Simulation summary

According to DFT (LDA), Sc4Sb3S (Cmmm, orthorhombic) has a formation energy per atom of -1.30 eV atom⁻¹.
When Zn2SiO4 (R-3) is measured, the formation enthalpy is -1643 kJ/mol (298 K, Kubaschewski's thermochemical tables). According to mBEEF, Zn2SiO4 (I-42m, tetragonal) has a formation energy per atom of -2.26 eV atom⁻¹.
At the r2SCAN0 level, sodium magnesium cadmium phosphide (NaMg2Cd2P3) (R-3m, rhombohedral) shows a theoretical minimum direct energy gap of 2.375 eV.
At the DFT (r2SCAN) level, aluminum indium phosphide (AlIn2P3) (P6322, hexagonal) shows an electronic DOS in a window of about ±0.4 eV centered on the Fermi energy of 0.302 states/eV per atom and an ω_max(Γ) of the simulation cell of 313.0 cm-1.